Computed values

crystal	symmetry	system	theory	remark	result	expt.
TaMo3(102)	No. 123	-	DFT-r2SCAN	-	work function φ 4.56 eV	-
BePt4S5	No. 115	-	DFT-r2SCAN	-	E_form -0.67 eV atom⁻¹	-
Ga2Te5	I4/m	temperature: 300	Boltzmann equation in the hybrid HSE06+D3	-	direction-averaged lattice thermal conductivity κ_lat at 300 K from the HSE06 phonon BTE 3.19 W/m-K; min. principal κL (300 K, BTE, HSE06) 2.88 W/m-K; max-to-min anisotropy ratio of the phonon thermal conductivity at 300 K from HSE06 BTE calculations 1.32; average phonon linewidth-to-frequency ratio at 300 K from the Boltzmann transport equation with HSE06 1.22 %; coherence (tunnelling) conductivity normalised to total κL at 300 K (HSE06 + BTE) 1.65 %	-
CuCd3AlTe5	No. 1	-	DFT-HSE06	-	calculated smallest direct band-gap energy Eg,dir 1.70 eV	-
Y5SeS4	No. 87	-	DFT-r2SCAN	-	E_form -2.21 eV atom⁻¹	-
Cu3AuO2	No. 214	temperature: 300	Boltzmann equation in PET-MAD, on a structure that the potential relaxed and DFT didn't	-	relative weight of the Wigner coherence term in κ_lat at 300 K (BTE with an ML interatomic potential) 20.68 %; MLIP-BTE ratio of four-phonon to total scattering for heat-conducting modes at T = 300 K 17.4 %; phonon MFP at 50% of cumulative κL at 300 K from the Boltzmann transport equation with an MLIP 4.9 nm; κph(300 K) along a from Boltzmann transport with a machine-learned force field 1.71 W/m-K; BTE-calculated LTC along the b axis at 300 K using a machine-learning force field (MLFF) 1.71 W/m-K; phonon thermal conductivity along the c axis at 300 K from the BTE with an ML potential 1.71 W/m-K	-
Y2InSi2(210)	No. 127	-	DFT-r2SCAN	-	E_surf 0.98 J m⁻²	-
ZnMnS2(210)	No. 33	-	DFT-r2SCAN	-	E_surf 0.54 J m⁻²	-
Mg2CdSb2	No. 137	temperature: 300	Boltzmann equation in PET-MAD, on a structure that the potential relaxed and DFT didn't	-	average κL at 300 K (MLIP, BTE) 1.00 W/m-K; largest eigenvalue of the κl tensor at 300 K (MLIP + BTE) 1.08 W/m-K; phonon thermal conductivity κph in the direction where it is lowest, from the Boltzmann equation with an ML potential at 300 K 0.84 W/m-K; κL anisotropy (max/min) at 300 K from the phonon BTE with an ML potential 1.28; mean phonon thermal conductivity κph at 300 K for isotopically pure material (Boltzmann transport, machine-learned force field) 1.00 W/m-K; mean relative phonon linewidth at 300 K (BTE, machine-learning potential) 3.60 %	-
MgSb2	No. 14	-	r2SCAN+rVV10	-	E_form -0.20 eV atom⁻¹	-
rhombohedral BiI3	R-3	-	r2SCAN, of the electrons alone, at long wavelengths	-	Δn 0.299; refractive index n 2.411	size of the birefringence 0.22 (single crystal, at 1200 nm, 295 K, uniaxial negative), refractive index 3.13 (single crystal, at 1000 nm)
Cu6SnO8	Fm-3m	temperature: 300, grain: 50	Boltzmann equation in r2SCAN+U	without scattering by spins	average lattice thermal conductivity at 300 K from the Boltzmann transport equation with r2SCAN+U 12.66 W/m-K; lattice thermal conductivity along the least conductive direction at 300 K (BTE, r2SCAN+U) 12.66 W/m-K; ratio of maximum to minimum directional lattice thermal conductivity at 300 K from the Boltzmann transport equation with r2SCAN+U 1.00; mean phonon thermal conductivity κph at 300 K and 50 nm grain size calculated using r2SCAN with a Hubbard U correction 5.3 W/m-K	-
Ti4N5	No. 87	spin-orbit: if heavy	anisotropic Eliashberg theory in r2SCAN	-	r2SCAN superconducting critical temperature from the anisotropic Eliashberg equations with any spin–orbit coupling (SOC) correction applied 15.7 K	-
Gd3Mg2AlSi2O12	No. 142	-	DFT-HSE06	-	calculated energy band gap 5.26 eV	-
SrCuPt2O6	No. 65	-	r2SCAN+U	-	atomic volume 12.1 Å³ per atom	-
AgBe3AlO5	No. 164	-	DFT-r2SCAN	-	bulk modulus 202 GPa	-
LuHfC2	No. 166	-	DFT-r2SCAN	-	shear modulus G 131 GPa; E-modulus 318 GPa	-
Ta5As4	I4/m	-	r2SCAN+rVV10	-	bandwidth of hyperbolic dispersion 0.00 eV; C* 3; lightness index L* 75; a* (CIE 1976 L*a*b*) 0.00; CIE 1976 colour parameter b* 3; minimum plasma energy over polarizations 2.31 eV	-
ScZr2	P63/mmc	spin-orbit: if heavy	DFT-r2SCAN	-	α²F-weighted log-average phonon energy from r2SCAN, including any correction for SOC 12.5 meV; r2SCAN London penetration depth λL in the clean limit, including any SOC correction 71 nm; clean-limit coherence length (r2SCAN, with any SOC correction) 22 nm; r2SCAN pairing gap variation over the Fermi surface, with spin-orbit correction if any 47 %; product λ⟨ω²⟩ of EPC constant and mean square phonon frequency in r2SCAN, with any SOC correction 206 meV²	-
MnCoB2	No. 31	-	DFT-r2SCAN	-	atomic volume 8.0 Å³ per atom	-
CsNa2Ge2Cl7	No. 42	-	DFT-r2SCAN	-	calculated energy band gap 2.79 eV	-
Be3TeSe2	No. 144	-	a fit to the RPA's screening (on r2SCAN's bands)	-	reciprocal screening length 1.25 Å⁻¹	-
MnCl2	Fd-3m	-	r2SCAN+U+rVV10	-	atomic volume 23.2 Å³ per atom	-
FeSeS	No. 198	-	r2SCAN+rVV10	-	total magnetic moment per atom 0.00 Bohr magnetons per atom	-